DFT results

According to rVV10, orthorhombic PdS2 (Pbca) has a volume per atom of 20 Å³ per atom. Experimentally, it has a volume of 18.99 Å³/atom (diffraction).
At the rVV10 level, hexagonal ReMoTe4 (P-6m2) (under an applied pressure of 0.5 GPa) shows a volume per atom of 26 Å³ per atom.
At the DFT (PBE) level, cubic GaSb shows a volume per atom of 30 Å³ per atom.
At the rev-vdW-DF2 level, cubic AgW (Pm-3m) (under an applied pressure of 8 GPa) shows a volume per atom of 16 Å³ per atom.
According to optB88-vdW, C40 WSi2 has a volume per atom of 14 Å³ per atom. In the lab, WSi2 (I4/mmm) shows a volume of 13.48 Å³/atom (diffraction).
At the revPBE level, tetragonal CuO (P42/mmc) ((001) plane strained biaxially by +1.5%) shows a volume per atom of 12 Å³ per atom. Experimentally, unstrained CuO (C2/c) has a volume of 10.13 Å³/atom (diffraction).
According to PET-OMat-S+D3(BJ) (machine-learned potential), trigonal SiSe2 (P3121) has a volume per atom of 25 Å³ per atom. In experiments on SiSe2 (Ibam), the volume is 28.28 Å³/atom (diffraction).
According to PET-OMAD-S (machine-learned potential), GeSi9C2 (Pm) (+1% uniaxial strain along [100]) has a volume per atom of 16 Å³ per atom.
According to MACE-MPA-0 (machine-learned potential), tetragonal ordered Na0.5Li0.5CuSe (P4mm) has a volume per atom of 18 Å³ per atom.
At the DFT (PBEsol) level, monoclinic Al2In5N7 (C2) shows a volume per atom of 14 Å³ per atom.
At the MACE-MPA-0 (machine-learned potential) level, FePdNi (Imm2) shows a volume per atom of 13 Å³ per atom.
According to DFT (PBE), body-centered cubic V has a volume per atom of 13 Å³ per atom. Experiment gives it a volume of 13.88 Å³/atom (diffraction).
According to PBE+D3(BJ), monoclinic W3NbS7Se (Pm) ((001) plane strained biaxially by -2%) has a volume per atom of 17 Å³ per atom.
According to r2SCAN meta-GGA, hexagonal MgScGe (P63/mmc) has a volume per atom of 19 Å³ per atom.
At the SevenNet-0 (machine-learned potential) level, face-centered cubic Pd shows a volume per atom of 15 Å³ per atom. Experiment gives it a volume of 14.75 Å³/atom (diffraction).
According to MACE-MPA-0+D3(BJ) (machine-learned potential), trigonal ordered Hg0.125Cd0.875S0.75Te0.25 (P3m1) ((0001) plane strained biaxially by +2%) has a volume per atom of 28 Å³ per atom.
At the SevenNet-0 (machine-learned potential) level, monoclinic LaBrCl2 (Pm) (uniaxial strain ∥ [100]: +3%) shows a volume per atom of 29 Å³ per atom.
According to DFT (PBE), cubic K3Sb (under an applied pressure of 4 GPa) has a volume per atom of 32 Å³ per atom. Measurements on K3Sb (Fm-3m) at ambient pressure find a volume of 38.29 Å³/atom (diffraction).
According to DFT (PBE), trigonal ordered Ge0.875Sn0.125 (P3m1) has a volume per atom of 26 Å³ per atom.
At the DFT (PBE) level, rhombohedral Ti2Hf2CN3 (R3m) shows a volume per atom of 11 Å³ per atom.
According to DFT (PBE), rhombohedral Zr3N2 (R3m) has a volume per atom of 15 Å³ per atom.
At the PBE+U level, rhombohedral V3NaK2F12 (R-3m) shows a volume per atom of 17 Å³ per atom.
At the MACE-MPA-0 (machine-learned potential) level, rhombohedral ordered MgGe0.5Si0.5O3 (R3) ((0001) plane strained biaxially by +0.5%) shows a volume per atom of 10 Å³ per atom.
At the PET-OMat-S (machine-learned potential) level, tetragonal NbTiBa2O6 (P4/mmm) shows a volume per atom of 14 Å³ per atom.
At the MACE-MPA-0+D3(BJ) (machine-learned potential) level, trigonal ordered GaP0.5As0.5 (P3m1) ((0001) plane strained biaxially by +0.8%) shows a volume per atom of 22 Å³ per atom.
According to PBE+D3, monoclinic AlCl3 (C2/m) ((001) plane strained biaxially by -2.4%) has a volume per atom of 22 Å³ per atom. Measurements on unstrained AlCl3 (C2/m) find a volume of 22.09 Å³/atom (diffraction).
At the PET-MAD-S 1.6 (machine-learned potential) level, Nb5VN3 (Cm) (-1.5% biaxial strain in the (001) plane) shows a volume per atom of 13 Å³ per atom.
According to DFT (PBEsol), monoclinic ordered Sn0.5Si0.5O2 (C2/m) ((100) plane strained biaxially by -1%) has a volume per atom of 19 Å³ per atom.
At the MACE-MPA-0+D3(BJ) (machine-learned potential) level, NaBiO3 (R3c) shows a volume per atom of 13 Å³ per atom. Measurements on NaBiO3 (R-3) find a volume of 14.31 Å³/atom (diffraction).
According to DFT (PBEsol), HfVO4 (Pc) (+1% biaxial strain in the (001) plane) has a volume per atom of 11 Å³ per atom.
At the SevenNet-0 (machine-learned potential) level, tetragonal ordered Mg0.5Cd0.25Zn0.25Se (P4/mmm) shows a volume per atom of 21 Å³ per atom.
At the SevenNet-0 (machine-learned potential) level, tetragonal SnHfSr2O6 (P4/m) shows a volume per atom of 14 Å³ per atom.